Calculated properties

Q: What does DFT-LDA give for cubic B$_4$Sb$_3$As (P$\bar{4}$3m, #215)?
A: The shear modulus (VRH average) is 100.5 GPa, the Young's modulus (Voigt–Reuss–Hill average) is 233.8 GPa, the Poisson's ratio from the Hill-averaged bulk and shear moduli is 0.163, the Vickers hardness predicted by an empirical model is 15.18 GPa, the polycrystalline longitudinal sound velocity is 6.379 km s⁻¹ and the transverse wave speed c$_T$ in a polycrystalline solid is 4.048 km s⁻¹.

Q: What does DFT (PBEsol) give for the monoclinic CuGaSSe (010) surface (Cc, #9) (15.4 Å thick layer)?
A: The ionization potential is 5.19 eV.

Q: What does r²SCAN+D3(BJ) give for a neutral As monovacancy (next to 2 B and 2 Ga) in orthorhombic GaAl$_2$B$_2$As$_5$ (Imm2, #44) (vs. pure elements, 50 atoms/cell) (remark: doubtful: it includes the strain energy of another functional's geometry)?
A: The defect formation enthalpy ΔH$_f$ is 3.03 eV.

Q: What does DFT (PBEsol) give for the (100) surface of NiB (Cmcm) (4.3 Å film)?
A: The N(E) within ~0.2 eV of E$_F$ is 0.564 states/eV per atom.

Q: What does DFT-LDA give for a neutral As monovacancy (site 2 of 4) in monoclinic Ga$_5$AlP$_2$As$_4$ (Pm, #6) (vs. pure elements, 24 atoms/cell) (remark: doubtful: it includes the strain energy of another functional's geometry)?
A: The defect formation enthalpy ΔH$_f$ is 3.14 eV.

Task: estimate the r2SCAN meta-GGA result for a neutral O monovacancy (3-fold site) in rhombohedral ordered AlIn$_{0.5}$Ga$_{0.5}$O$_3$ (R3, #146) (vs. pure elements, 40 atoms/cell).
Answer: defect formation enthalpy ΔH$_f$ 6.08 eV

Task: estimate the DFT (PBEsol) result for a neutral C monovacancy (3-fold site) in rhombohedral WSiC$_2$ (R3m, #160) (vs. pure elements, 28 atoms/cell).
Answer: defect formation enthalpy ΔH$_f$ 1.17 eV

Q: What does DFT (PBEsol) give for the tetragonal ordered Hf$_{0.5}$Zr$_{0.5}$Se$_2$ (100) surface (I$\bar{4}$m2, #119) (10.5 Å thick layer)?
A: The electron affinity χ is 5.29 eV.

Q: What does rev-vdW-DF2 give for a nanosheet of hexagonal BN (P$\bar{6}$m2, #187) (layer number N = 1)?
A: The electron affinity χ is 1.68 eV.
As measured, BN (cubic, F-43m) has an electron affinity of -0.3 eV.

Q: What does RPBE give for the omega-phase Ti (10$\bar{1}$0) surface (16.7 Å thick layer)?
A: The calculated band gap is 0.00 eV.
As measured, bulk Ti (P63/mmc) has a band gap of 0 eV (a metal, no gap).

Q: What does DFT-LDA give for a neutral Mg antisite on the I site in CdI2-type MgI$_2$ (supercell size: 27 atoms, chemical potential limit: I-rich) (remark: doubtful: it includes the strain energy of another functional's geometry)?
A: The defect formation enthalpy ΔH$_f$ is 9.81 eV.

Q: What does MACE-MPA-0 (machine-learned potential) give for orthorhombic TiSiO$_4$ (Pmn2$_1$, #31)?
A: The formation energy from the elements is -2.93 eV/atom.

Task: estimate the PET-OMat-S (machine-learned potential) result for the orthorhombic RuCoNiSi$_6$ (100) surface (Imm2, #44) (5.7 Å thick layer).
Answer: E$_{surf}$ 1.42 J/m2

Q: What does PBE0@PBE give for a nanosheet of trigonal Hf$_2$ZrSe$_6$ (P$\bar{3}$1m, #162) (4-layer-thick film)?
A: The electron affinity χ is 4.52 eV.

Q: What does r2SCAN meta-GGA give for the monoclinic ordered Hf$_{0.5}$Zr$_{0.25}$Ti$_{0.25}$N (010) surface (C2/m, #12) (7.9 Å thick layer)?
A: The work function is 3.35 eV.

Task: estimate the DFT (PBEsol) result for an As dopant on a Si site (next to 3 Hf, 2 Si and 4 Ti) in orthorhombic ordered Hf$_{0.5}$Ti$_{0.5}$Si (Pmn2$_1$, #31) (1 out of 16).
Answer: substitutional energy 0.35 eV

Q: What does DFT (PBEsol) give for the orthorhombic ordered Hf$_{0.5}$Ti$_{0.5}$O$_2$ (100) surface (Pmn2$_1$, #31) (5.9 Å thick layer)?
A: The ionization potential is 7.60 eV.

Task: estimate the PBE+D3(BJ) result for a sheet of InGaSe2 (R3m) (2 layers) (remark: doubtful).
Answer: ionization potential 5.73 eV

Q: What does HSE06@PBE give for a nanosheet of alpha-GeSe (2-layer-thick film)?
A: The electron affinity χ is 3.30 eV.
As measured, GeSe (Pnma) has an electron affinity of 4.27 eV (ionisation energy less the band gap).

Task: estimate the DFT (PBE) result for the monoclinic Al$_4$GeO$_8$ (001) surface (C2/m, #12) (15.2 Å thick layer).
Answer: ionization potential 6.59 eV

Task: estimate the WC result for the (010) surface of TaW (Cmmm) (9.3 Å film).
Answer: calculated band gap 0.00 eV

Q: What does WC give for a neutral Se monovacancy (site 2 of 4) in monoclinic ordered Ta$_{0.25}$Nb$_{0.75}$Se$_2$ (P2/m, #10) (supercell of 24 atoms)?
A: The N(E) within ~0.4 eV of E$_F$ is 0.613 states/eV per atom.

Task: estimate the DFT (PBE) result for the monoclinic Zr$_2$PtNi (010) surface (P2$_1$/m, #11) (4.2 Å thick layer).
Answer: E$_{surf}$ 1.71 J/m2

Q: What does rev-vdW-DF2 give for trigonal PtSTe (P$\bar{3}$m1, #164)?
A: The N(E) within ~0.4 eV of E$_F$ is 0.402 states/eV per atom.

Task: estimate the PET-OMAD-S (machine-learned potential) result for monoclinic HfTa$_4$C$_5$ (C2/m, #12) (remark: without LO-TO splitting).
Answer: top zone-centre optical mode 674 cm⁻¹

Task: estimate the PBE0@PBE result for the orthorhombic AlGa$_2$P$_3$ (100) surface (Cmc2$_1$, #36) (11.6 Å thick layer).
Answer: calculated band gap 3.08 eV

Task: estimate the DFT (PBE) result for orthorhombic NiPt$_2$Pd$_3$Si$_3$ (Amm2, #38).
Answer: N(E) within ~0.4 eV of E$_F$ 0.225 states/eV per atom

Task: estimate the DFT (PBE) result for a neutral Al antisite on the As site in tetragonal Al$_3$PAs$_2$ (I$\bar{4}$m2, #119) (supercell of 30 atoms).
Answer: total spin magnetic moment of the cell 1.999 μ_B and maximum spin magnetic moment on a single atom 0.154 μ_B

Task: estimate the r2SCAN meta-GGA result for a neutral Al monovacancy (site 2 of 3) in monoclinic ordered In$_{0.5}$Al$_{0.5}$P$_{0.5}$As$_{0.5}$ (Pm, #6) (vs. pure elements, 24 atoms/cell) (remark: doubtful: it includes the strain energy of another functional's geometry).
Answer: defect formation enthalpy ΔH$_f$ 4.85 eV

Task: estimate the DFT (PBEsol) result for a neutral Ti vacancy (site 1 of 2) in BaSrTi2O6 (R3m) (30-atom cell).
Answer: mean outward displacement of first-shell atoms from the defect site 0.181 Å and displacement d$_{max}$ of the most displaced host atom 0.332 Å

Q: What does DFT (PBEsol) give for karelianite (V$_2$O$_3$)?
A: The lattice parameter a is 4.776 Å, the c is 14.24 Å, the D$_{calc}$ is 5.308 g/cc, the average nearest-neighbor distance is 1.948 Å and the minimum distance between any two atoms is 1.948 Å.
Experimentally, it has a = 4.951 Å (corundum) and a density of 4.87 g/cm³ (corundum, given as specific gravity).

Q: What does DFT-LDA give for a sheet of AlVSe2Te2 (Pm) (1 layer)?
A: The N(E) within ~0.2 eV of E$_F$ is 0.505 states/eV per atom and the maximum spin magnetic moment on a single atom is 0.627 μ_B.